{"compound": "C₁₃H₁₀N₂O₄", "space_group": "#2", "method": "r2SCAN+rVV10", "mean Bader charge on carbon atoms [e]": 0.03, "mean Bader charge on hydrogen atoms [e]": 0.09, "mean Bader charge on oxygen atoms [e]": -0.50, "mean Bader charge on nitrogen atoms [e]": 0.35}
{"compound": "CoNi₁₂Al₃ intermetallic", "space_group": "#123", "method": "r2SCAN", "Fermi-level density of states [per eV per atom]": 0.58}
{"compound": "C₂₆H₂₆Cu₂N₈O₈", "space_group": "#2", "method": "r2SCAN+rVV10", "C24 [GPa]": -6.3, "C25 [GPa]": 1.5, "C26 [GPa]": -13.8, "C34 [GPa]": -12.1, "C35 [GPa]": 1.4, "C36 [GPa]": 0.3}
{"compound": "Y5SnTe4", "space_group": "I4/m", "method": "r2SCAN+rVV10", "electric field gradient V_zz at Sn [×10²¹ V/m²]": 4.38, "quadrupole asymmetry parameter for tin": 0.00, "electric field gradient V_zz at Te [×10²¹ V/m²]": 2.15, "quadrupole asymmetry parameter for tellurium": 0.11}
{"compound": "La2YInO6", "space_group": "P21/c", "method": "r2SCAN", "∂E_g/∂p [meV/GPa]": 46.1, "computed band gap volume deformation potential [eV]": -6.93, "bulk modulus B [GPa]": 150}
{"compound": "Y₆BiSb₃Te₂", "space_group": "#12", "method": "r2SCAN+rVV10", "K_0 [GPa]": 66}
{"compound": "BaScPt₂Ga₂ intermetallic", "space_group": "#164", "method": "r2SCAN", "real part of the relative permittivity at 633 nm": -1.6, "ε_2 at 633 nm": 12}
{"compound": "ThSi2-type barium digermanide", "method": "r2SCAN", "shortest Ge–Ge distance [Å]": 2.44, "nearest-neighbour bond length d(Ba–Ge) [Å]": 3.43}
{"compound": "bismuth aluminum sulfide (BiAlS₃)", "space_group": "#14", "method": "r2SCAN + SOC", "magnitude of the valence-band spin splitting [meV]": 0.00, "linear-in-k valence-band spin-splitting parameter [eV Å]": 0.00, "SOC-induced conduction-band spin splitting [meV]": 0.00, "conduction-band spin-splitting constant α [eV Å]": 0.00}
{"compound": "Sc₃C₂Sb", "space_group": "#194", "method": "r2SCAN", "μ_0M_s [T]": 0.019, "P(E_F) [%]": -40}
{"compound": "CsWO₂F₃", "space_group": "#74", "method": "r2SCAN shifted to the HSE06 gap", "photon energy at which the direct absorption coefficient reaches 1 μm⁻¹ [eV]": 5.99, "computed absorption onset energy minus bandgap [eV]": 0.21, "photon energy at which the direct absorption coefficient reaches 10 μm⁻¹ [eV]": 6.07, "α at 589 nm (direct transitions only) [per μm]": 0.00, "maximum theoretical PV efficiency for a 0.5-micrometer-thick absorber (direct absorption only) [%]": 0.0}
{"compound": "potassium thallium tin bromide (K₂Tl₂SnBr₆)", "space_group": "#12", "method": "r2SCAN+rVV10", "electron DOS mass m_de [m₀]": 0.60, "conduction band effective density of states N_c at room temperature [cm^-3]": 1.2e+19, "gap to the next-higher conduction band [eV]": 0.52, "m_h* [m₀]": 1.7, "hole DOS mass m_dh [m₀]": 4.8, "effective DOS N_v (T = 300 K) [cm^-3]": 2.6e+20}
{"compound": "beta-indium monoselenide", "method": "HSE06", "computed minimum vertical gap between the valence and conduction bands [eV]": 1.20, "computed electronic band gap E_g with SOC included [eV]": 1.17, "expt.": "band gap 1.34 eV (as the energy of the lowest free exciton, at 17 K, by optical absorption, on a single crystal)"}
{"compound": "Hf₆ZnAl intermetallic", "space_group": "#123", "method": "r2SCAN", "ε_2 at 3 eV excluding the intraband (Drude) term": 14, "ε_2 at 5 eV excluding the intraband (Drude) term": 8.1}
{"compound": "C10H9BrO2", "space_group": "P-1", "method": "r2SCAN", "r²SCAN energy gap without spin-orbit interaction [eV]": 2.14}
{"compound": "Ba2Rh2Ga3", "space_group": "P21/c", "method": "r2SCAN", "gallium 4p occupation number per atom": 2.3, "centre of gravity of the occupied Ga 4p states with respect to the Fermi energy [eV]": -2.18}
{"compound": "FeRh3Sb8", "space_group": "P2/m", "method": "r2SCAN", "electric field gradient V_zz at Fe [×10²¹ V/m²]": 4.37, "quadrupole asymmetry parameter for iron": 0.46}
{"compound": "Ca₂Au₄ZnAl₃ intermetallic", "space_group": "#115", "method": "r2SCAN", "ε_2 at 3 eV excluding the intraband (Drude) term": 6.0, "ε_2 at 5 eV excluding the intraband (Drude) term": 5.6}
{"compound": "AuSnGeTe₃", "space_group": "#11", "method": "r2SCAN+rVV10", "Fermi-level density of states [per eV per atom]": 0.34}
{"compound": "cesium tetraiodomercurate(II)", "space_group": "#11", "method": "r2SCAN+rVV10 shifted to the HSE06 gap", "refractive index n (λ → ∞)": 1.96, "high-frequency dielectric constant ε_∞": 3.83, "RI at 589 nm": 2.06, "birefringence in the long-wavelength limit": 0.033, "double refraction for 589 nm light": 0.078, "constringence": 9.7}
{"compound": "ScMnPdPt intermetallic", "space_group": "#47", "method": "r2SCAN", "DOS at E_F with SOC [per eV per atom]": 0.48}
{"compound": "CrMnCo₂ intermetallic", "space_group": "#123", "method": "r2SCAN", "wavelength of the dip in R(λ) [nm]": 400, "dip reflectance [%]": 56}
{"compound": "CsKHfSe3", "space_group": "C2/c", "method": "HSE06", "computed minimum vertical gap between the valence and conduction bands [eV]": 2.80, "computed electronic band gap E_g with SOC included [eV]": 2.60, "computed direct gap E_g,dir with spin-orbit coupling included [eV]": 2.79}
{"compound": "lanthanum platinum antimonide (LaPtSb)", "space_group": "#156", "method": "r2SCAN+rVV10", "volume-normalised absorption cross-section of a small spherical particle in water over 400–700 nm [μm²/μm³]": 14, "volume-normalised absorption cross-section of a small spherical particle in water over 700–1350 nm [μm²/μm³]": 3.4}